DFT results

Crystal & Space group & experiment & Functional & Remark & Enthalpy of formation [eV atom⁻¹] \\
\hline
Ba2B10O17 & No. 2 & - & GGA-PBEsol & it relaxed far from the starting structure & -2.6 \\
cubic Cu3N & - & formation enthalpy = 17.8 kcal/mol (298 K) & B3LYP & - & 0.1 \\
Heusler Ni2TaAl & - & - & BLYP & - & -0.5 \\
Tl6SeI4 & No. 128 & formation enthalpy = -609.7 kJ/mol (298 K, EMF) & revTPSS & - & -0.6 \\
samarium bismuth tungsten oxide (SmBiW2O9) & No. 62 & - & revPBE+D3 & - & -2.2 \\
La4FeSb2Se10 & Pbcm & - & PBE0 & - & -1.5 \\
TaV2 Laves phase & No. 227 & - & vdW-DF-cx & - & -0.1 \\
K4Ge(P2S6)2 & No. 15 & - & SCAN & - & -0.8 \\
NdPO4 & P21/c & formation enthalpy = -1965 kJ/mol (monazite, powder, 298.15 K, high temperature drop solution calorimetry) & PBE0 & - & -3.2 \\
SeO2 & No. 135 & formation enthalpy = -0.795 eV/atom (298 K) & DFT-LDA & - & -0.9 \\
C-type Lu2O3 & - & formation enthalpy = -449.8 kcal/mol (298 K) & B3LYP & - & -3.9 \\
D03 Fe3Ga & - & - & revPBE+D3 & - & -0.1 \\
2H-WSe2 & No. 194 & formation enthalpy = -185.3 kJ/mol, or -0.6402 eV/atom (298 K) & OFR2 & - & -0.6 \\
orthorhombic Cd2SnO4 & - & - & B3LYP & - & -1.4 \\
TaCl3 & C2/m & TaCl3 (phase not stated): formation enthalpy = -130.5 kcal/mol (298 K) & r2SCANh & - & -1.5 \\
WOCl4 & No. 79 & formation enthalpy = -671.11 kJ/mol (single crystal, 298.15 K, solution calorimetry) & r2SCAN meta-GGA & - & -1.4 \\
barium mercury sulfide (BaHgS2) & No. 26 & - & B3LYP & - & -1.3 \\
cadmium phosphide (CdP4) & No. 14 & - & revPBE+D3 & - & -0.1 \\
InSb2Se4Br & No. 12 & - & DFT-LDA & - & -0.4 \\
cubic LaH2 & - & formation enthalpy = -48.3 kcal/mol (298 K) & r2SCAN meta-GGA & - & -0.7 \\
cubic BaTiO3 & No. 221 & BaTiO3 (P4mm): formation enthalpy = -1659.8 kJ/mol, or -3.4405 eV/atom (298 K) & revPBE+D3 & - & -3.1 \\
Cr2SiO4 & No. 70 & - & MS2 & - & -2.1 \\
vysotskite (PdS) & - & formation enthalpy = -0.399 eV/atom (tetragonal) & PBE+D3 & - & -0.4 \\
chalcopyrite CuGaSe2 & No. 122 & formation enthalpy = -316.6 kJ/mol & SCAN & - & -0.5 \\